Calculated properties

According to r²SCAN+rVV10, NaGaTe2 in I4/mcm (temperature: 300) has a lattice contribution to the c-axis thermal conductivity at room temperature from Boltzmann transport theory at the r2SCAN level of 2.09 W m⁻¹ K⁻¹.
At the DFT (r2SCAN) level, Mn2Cr3Li13Si10HF10 in P4mm (remark: the magnetic order is undecided) shows a net magnetization of 0.04 μB per atom.
According to BSE on r²SCAN, RuBeNOF5 in P-1 has an oxygen K-edge XANES linear dichroic signal of 10.28 Mb and an E_CBM − E_peak for the first O K-edge XANES peak (BSE) of 5.3 eV.
According to hybrid DFT (HSE06), NiSiSe in Pca21 has a theoretical energy gap of 0.37 eV.
At the Boltzmann equation in PET-OMat, on a structure that the potential relaxed and DFT didn't level, CuMgPt2O6 in Cmmm (temperature: 300) shows a direction-averaged lattice thermal conductivity at room temperature from the phonon BTE with a machine-learning interatomic potential of 23.71 W m⁻¹ K⁻¹, a lattice contribution to the thermal conductivity at room temperature, maximum over all directions (Boltzmann transport, machine-learnt potential) of 35.98 W m⁻¹ K⁻¹, a lattice contribution to the thermal conductivity at room temperature, minimized over direction (Boltzmann equation, ML interatomic potential) of 12.87 W m⁻¹ K⁻¹, a lattice thermal conductivity anisotropy ratio κ_max/κ_min at room temperature (BTE, machine-learned potential) of 2.80, an isotropic average of κ_l at room temperature in the absence of isotopic disorder (MLFF-based Boltzmann transport calculation) of 24.02 W m⁻¹ K⁻¹ and an avg. phonon linewidth/frequency (300 K, BTE, ML potential) of 1.38 %.
According to Boltzmann equation in PET-MAD, on a structure that the potential relaxed and DFT didn't, with Y's mass set to 114.8, Y2Ge2O7 in Fd-3m (temperature: 300, mass of: Y, mass: 114.8) has an average lattice thermal conductivity at room temperature from the Boltzmann transport equation (machine-learned potential, mass of one element changed) of 7.70 W m⁻¹ K⁻¹, a phonon thermal conductivity κ_ph in the best heat-conducting direction at room temperature with the mass of one atomic species altered (Boltzmann transport, machine learning interatomic potential) of 7.70 W m⁻¹ K⁻¹, a smallest principal value of the MLIP-based BTE lattice thermal conductivity tensor at room temperature with the mass of one element artificially altered of 7.70 W m⁻¹ K⁻¹, a MLIP-BTE phonon thermal conductivity anisotropy factor (highest/lowest direction) at room temperature with one element's atomic mass modified of 1.00, an average isotopically pure lattice thermal conductivity at room temperature (BTE, machine-learning potential, atomic mass of one element changed) of 7.74 W m⁻¹ K⁻¹ and a MLIP-BTE average phonon linewidth normalized by frequency at room temperature with mass substitution on one element of 2.14 %.
According to DFT (r2SCAN), IrFe3CoS13 in P21 has a volume of 15.8 Å^3/atom.
At the a learned potential, quasi-harmonic to first order, on a structure that the potential relaxed and DFT didn't level, Rb6MgF8 in Fm-3m shows an orientationally averaged coefficient of linear thermal expansion α at room temperature from a machine-learned interatomic potential of 25.2 ×10⁻⁶ K⁻¹, a thermodynamic Grüneisen parameter at room temperature computed with a machine-learned interatomic potential of 1.37, a MLIP-predicted isochoric thermal pressure coefficient at room temperature of 2.45 MPa/K, an axial thermal expansivity along a at room temperature using a machine-learned force field of 25.2 ×10⁻⁶ K⁻¹, a linear thermal expansion coefficient along the b axis at room temperature from a machine-learned potential of 25.2 ×10⁻⁶ K⁻¹ and a thermal expansion coefficient along the c axis at room temperature from a machine-learned potential of 25.2 ×10⁻⁶ K⁻¹.
At the DFT (r2SCAN) level, the (21-30) surface of GeSi7C8 in P63mc (remark: may be polar) shows a surface formation energy of 3.05 J/m2.
According to DFT (r2SCAN), Zn3Hg4Se2S5 in C2 has a theoretical minimum direct energy gap of 0.54 eV.
At the Boltzmann equation in the hybrid HSE06 level, SnAu2CdS4 in C2/m (temperature: 300) shows an average lattice thermal conductivity at room temperature from the Boltzmann transport equation (HSE06) of 3.72 W m⁻¹ K⁻¹, a HSE06 lattice thermal conductivity along the least conductive direction at room temperature of 2.36 W m⁻¹ K⁻¹, a lattice thermal conductivity anisotropy κ_max/κ_min at room temperature (HSE06) of 2.4, a mean fractional phonon linewidth ⟨Γ/ω⟩ at room temperature from HSE06 of 2.6 % and a relative weight of the Wigner coherence term in κ_lat at room temperature (BTE with the HSE06 hybrid functional) of 3.32 %.
At the r²SCAN, with independent particles level, Bi2AlGa2InSb2 in R3m (gap: HSE06, wavelength: 365, period: 100, width: 27, height: 150) shows a refractive index n of the film at 365 nm of 4.03 and a thin-film extinction coefficient (k) at λ = 365 nm of 2.46.
At the DFT (r2SCAN) level, the (100) surface of antiperovskite Ca3BiN in Pm-3m (remark: may be polar) shows a surface formation energy of 0.99 J/m2.
According to DFT (r2SCAN), Zr5O2N in C2/c has a relative width of the superconducting gap distribution on the Fermi surface (r2SCAN functional) of 30 %, a clean-limit coherence length (r2SCAN) of 161 nm, an intrinsic London penetration depth calculated with r²SCAN of 124 nm, a r2SCAN product λ⟨ω²⟩ of EPC constant and mean square phonon frequency of 451 meV² and an Allen-Dynes logarithmic average frequency ω_ln calculated with the r2SCAN functional of 25.0 meV.
At the DFT (r2SCAN) level, LuS2 in P21/c shows a bulk modulus K of 89 GPa.
According to r²SCAN+rVV10, Ba4Bi3HgO12 in R-3c has a ρ × λ of 60.6 10⁻¹⁶ Ω m², a minimum ρλ over the transport axes of 58.2 10⁻¹⁶ Ω m², a ρ_0λ along the worst transport axis of 61.9 10⁻¹⁶ Ω m² and a net transport spin polarization along the majority-spin direction of 0.00 %.
At the r²SCAN+rVV10 level, a (01-15)-oriented surface of Hg3Bi2O6 in R-3c shows a surface formation energy of 0.34 J/m2.
According to r²SCAN+rVV10, Ba5O3Se2 in Immm has a bulk modulus K of 53 GPa.
According to DFT (r2SCAN), IrW2B2 in Immm has a shear modulus μ of 177 GPa and a modulus of elasticity in tension of 454 GPa.
At the perturbation theory (r²SCAN) level, PtRh3Y3LaSbTe3 in R3m shows an electronic relative permittivity ε_el provided to AMSET of 17.0.
According to DFT (r2SCAN), a (100)-oriented surface of Pt2LaSi2 in I4/mmm has an electron work function of 3.87 eV.
At the r²SCAN+U level, Fe2BaO4 in P63 shows a formation enthalpy of -2.16 eV atom⁻¹.
At the DFT (r2SCAN) level, Ti2KCs5O7 in P21 (temperature: 300) shows a phonon thermal conductivity κ_ph in the direction where it is highest, from the Boltzmann equation with r2SCAN at room temperature of 0.49 W m⁻¹ K⁻¹, a κ_L (avg., isotopically pure, 300 K, r2SCAN-BTE) of 0.47 W m⁻¹ K⁻¹, a fractional four-phonon contribution to the inverse lifetime of heat-carrying phonons at room temperature from Boltzmann transport theory at the r2SCAN level of 23.9 %, a phonon mean free path at which the normalized cumulative κ_L reaches 0.5 (BTE with r2SCAN, T = 300 K) of 7.2 nm, a lattice thermal conductivity κ_a at room temperature from r2SCAN BTE calculations of 0.49 W m⁻¹ K⁻¹ and a component of the lattice thermal conductivity tensor along b at room temperature (DFT-r2SCAN, BTE) of 0.48 W m⁻¹ K⁻¹.
At the r²SCAN+rVV10 level, TiCu3Te4 in P-43m shows a formation enthalpy of -0.37 eV atom⁻¹.
According to Eliashberg theory (on r²SCAN's linear response, with PBEsol's spin-orbit correction), C15 V2Ta in Fd-3m (spin-orbit: if heavy) has a superconducting critical temperature T_c from the isotropic Eliashberg equations of 10.0 K, an anisotropic Eliashberg Tc with the r2SCAN functional (incl. SOC correction, if any) of 12.5 K, an EPC constant λ of 0.89, a logarithmic average phonon frequency ω_log in r2SCAN, including any spin-orbit correction of 18.8 meV, a Sommerfeld coefficient γ (r2SCAN, SOC-corrected where applicable) of 22.77 mJ/(mol K²) and a clean-limit λ_L (r2SCAN, SOC-corrected where applicable) of 91 nm. Measurements on it find a superconducting temperature of 3.6 K (C-15).
At the DFT (r2SCAN) level, the (120) surface of Ag2CdSiTe4 in Pmn21 shows a surface formation energy of 0.20 J/m2.
According to r²SCAN+U, orthorhombic VSr2O4 has a shear modulus μ of 40 GPa and a modulus of elasticity in tension of 103 GPa.
At the r²SCAN+rVV10 level, 2H-WSe2 in P63/mmc shows a volume of 21.0 Å^3/atom. In experiments on WSe2 (P63/mmc), the volume is 20.15 Å³/atom (diffraction).
According to DFT (r2SCAN), BeCuSi3As5 in P1 has a formation enthalpy of -0.17 eV atom⁻¹.
According to Boltzmann equation in the hybrid HSE06, NiKO2 in C2/m (temperature: 300) has an average phonon linewidth as a percentage of frequency at room temperature from a BTE calculation at the HSE06 level of 3.00 % and a relative weight of the Wigner coherence term in κ_lat at room temperature (BTE with the HSE06 hybrid functional) of 4.95 %.
At the hybrid DFT (HSE06) level, SnTl2Te5 in I4/mcm shows a theoretical minimum direct energy gap of 0.31 eV and a theoretical band gap with SOC of 0.20 eV. In the lab, SnTl2Te5 (phase not stated) shows a band gap of 0.25 eV (Seebeck curve shape).
At the r²SCAN+U level, OsCuCa2O6 in P-1 shows a bulk modulus K of 135 GPa.